Calculated properties

AM05 predicts that NaNCO in #160 (-1% biaxial strain parallel to (11-20)) has an average volume per atom of 15 A^3/atom. In the lab, unstrained NaNCO (R3m) shows a volume of 13.93 Å³/atom (diffraction).